Computed values

| compound | symmetry | method | remark | volume [Å³ per atom] | measured |
|---|---|---|---|---|---|
| scacchite (MnCl$_2$) | No. 166 | rev-vdW-DF2 | not the ground state | 22 | - |
| LiGaO2 | I41/amd | DFT-PBEsol | - | 9 | LiGaO2 (Pna21): volume 10.75 Å³/atom (diffraction) |